DFT results

At the optB88-vdW level, ordered NbMoGe$_{1.5}$Si$_{2.5}$ in Amm2 shows a density of states within about 0.4 eV of the Fermi energy of 0.318 states/eV per atom.

According to DFT-PBE, InKH$_{2}$O$_{2}$ in Amm2 has a directionally averaged hole effective mass (harmonic mean) of 0.401 m₀.

At the DFT (LDA) level, Ni3Au5 in P4mm shows a net magnetic moment μ of 0.10 μB per atom.

At the DFT-PBE level, Al$_{2}$MgN$_{2}$ in R-3m shows a calculated density of 3.078 g/cm^3, an average nearest-neighbor distance of 2.018 Å, an a-axis length of 3.028 Å, a c of 21.66 Å and an average distance from the Al site to its 3 nearest neighbors of 1.962 Å.

At the DFT-r2SCAN level, rock-salt CdTe in Fm-3m shows an atomic volume of 28.2 Å3/atom. Experiment gives CdTe (F-43m) a volume of 34.01 Å³/atom (diffraction).

At the Tersoff (force field) level, SiGe in P3m1 (at 2 GPa) (remark: without LO-TO splitting) shows a top zone-centre optical mode of 523 cm-1. Experimentally, Si0.5Ge0.5 (diamond-type random alloy, Fd-3m) has a highest zone-centre phonon of 490 cm⁻¹ (film, 300 K, Raman scattering).

According to SevenNet-l3i5 (machine-learned potential), ordered In$_{0.5}$Al$_{0.125}$Ga$_{0.375}$P$_{0.75}$As$_{0.25}$ in Pm (-1.6% biaxial strain in the (001) plane) has an E$_{strain}$ of 4.834 meV atom⁻¹ and an average of the two in-plane principal stresses (tension taken as positive) of -2.006 GPa.

According to SevenNet-l3i5 (machine-learned potential), CoAgCuPd in P3m1 has an atomic volume of 15.6 Å3/atom.

At the DFT (LDA) level, AlRu$_{3}$ in Fm-3m shows a lowest Γ-point phonon frequency excluding acoustic modes (imaginary reported as negative) of 212.5 cm-1.

At the DFT-PBE level, SiAl2 in P-3m1 shows a lowest Γ-point phonon frequency excluding acoustic modes (imaginary reported as negative) of 112.1 cm-1.

According to DFT-PBEsol, CeMo2CSi2 in P4/mmm (+0.5% biaxial strain in the (110) plane) has an a-axis length of 4.184 Å, a c of 5.324 Å, a calculated density of 7.130 g/cm^3, an average nearest-neighbor distance of 2.272 Å, a min. Mo–1NN distance of 2.092 Å and a longest Mo–X distance (X = first-shell neighbor) of 2.092 Å. In the lab, unstrained CeMo2CSi2 (tetragonal CeCr2Si2C-type, P4/mmm) shows a = 4.213, c = 5.376 Å.

At the HSE06@PBE level, ordered ZnS$_{0.625}$Se$_{0.375}$ in P3m1 (-1% uniaxial strain along [1-100]) shows a calculated energy band gap of 2.45 eV.

At the optB88-vdW level, SnInAg$_{7}$Au in Pm (+1.6% uniaxial strain along [001], other dimensions held) shows a density of states within about 0.2 eV of the Fermi energy of 0.309 states/eV per atom.

According to SevenNet-l3i5 (machine-learned potential), BaPbZr2O6 in Cm (remark: without LO-TO splitting) has a top zone-centre optical mode of 680 cm-1.

According to DFT-PBEsol, NiFeV$_{6}$ in Pm-3 (remark: doubtful: the average over energy may be far from the value at the Fermi level itself, and can even change the other way) has a density of states within about 0.2 eV of the Fermi energy of 0.878 states/eV per atom.

According to DFT-PBE, ordered In$_{0.5}$Al$_{0.5}$Sb$_{0.25}$P$_{0.25}$As$_{0.5}$ in P1 (P1 order with 56% unlike pairs) has a ΔH$_{f}$ of -0.28 eV per atom.

According to WC, In$_{3}$NAs$_{2}$ in P3m1 has a density of states within about 0.2 eV of the Fermi energy of 0.133 states/eV per atom.

At the PBE+D3(BJ) level, InCuBr$_{4}$ in C2/m (at 1 GPa) shows a longest In–X distance (X = first-shell neighbor) of 2.743 Å and a volumetric change of -4.349 %.

At the DFT-PBEsol level, LiNbO2 in P63/mmc (-1.2% uniaxial strain along [0001]) shows an a-axis length of 2.893 Å, a c of 10.26 Å, a calculated density of 5.889 g/cm^3, an average nearest-neighbor distance of 2.097 Å, a min. Li–1NN distance of 2.089 Å and a longest Li–X distance (X = first-shell neighbor) of 2.089 Å. Measurements on unstrained LiNbO2 (P63/mmc) find a = 2.9, c = 10.46 Å (experimental value quoted from earlier work).

At the DFT-PBEsol level, L12 Rh$_{3}$Nb shows a lowest Γ-point phonon frequency excluding acoustic modes (imaginary reported as negative) of 156.7 cm-1.

According to DFT-PBEsol, InScYN$_{3}$ in Imm2 (+3.6% shear strain between [001] and [100]) has a static relative permittivity of 53.4.

At the DFT-PBEsol level, KH$_{2}$PO$_{3}$S in Cm (+1% biaxial strain in the (010) plane, other dimensions held) shows an E$_{strain}$ of 0.103 meV atom⁻¹ and an average of the two in-plane principal stresses (tension taken as positive) of 0.481 GPa.

At the PET-OMat-S (machine-learned potential) level, NiPtZr$_{2}$Si$_{4}$ in Pm (-1% biaxial strain in the (001) plane) shows an atomic volume of 15.1 Å3/atom.

According to DFT-PBE, PbFCl-type LaOCl has a Hill-averaged shear modulus G$_{H}$ of 32.43 GPa, an aggregate Young's modulus Y (VRH) of 83.91 GPa, an elastic stiffness constant C$_{11}$ of 130.1 GPa, an elastic stiffness constant C$_{12}$ of 46.72 GPa and an elastic stiffness constant C$_{13}$ of 49.53 GPa.

At the PET-OMat-S (machine-learned potential) level, filled skutterudite Os$_{4}$CeP$_{12}$ shows an atomic volume of 15.8 Å3/atom.

According to DFT (LDA), InS in P63/mmc (remark: without LO-TO splitting) has a top zone-centre optical mode of 302 cm-1. In experiments on InS (Pnnm), the highest zone-centre phonon is 317.6 cm⁻¹ (single crystal, 300 K, Raman scattering).

At the DFT-PBEsol level, Sc$_{5}$In$_{2}$N$_{7}$ in I-4m2 shows a ΔH$_{f}$ of -1.23 eV per atom.

At the DFT-PBEsol level, a sheet of ZnTeMoO6 (on the lattice of CdTeMoO6) (remark: doubtful) shows a directionally averaged hole effective mass (harmonic mean) of 3.332 m₀.

According to WC, body-centered cubic Ti has a density of states within about 0.2 eV of the Fermi energy of 2.171 states/eV per atom and an avg. Fermi velocity v$_{F}$ of 3.079 10⁵ m/s.

At the GFN1-xTB (tight binding) level, bcc W (-2% biaxial strain in the (001) plane) shows an E$_{strain}$ of 18.56 meV atom⁻¹ and an average of the two in-plane principal stresses (tension taken as positive) of -8.500 GPa.

At the PBE+D3(BJ) level, SnZrTe$_{4}$ in P2/m (+3% uniaxial strain along [001], other dimensions held) shows an average nearest-neighbor distance of 2.917 Å, a min. Te–1NN distance of 2.895 Å and a longest Te–X distance (X = first-shell neighbor) of 3.083 Å.

According to DFT-PBEsol, VTaTi$_{2}$S$_{8}$ in Cmm2 (+1.5% biaxial strain in the (100) plane, other dimensions held) has a net magnetic moment μ of 0.12 μB per atom.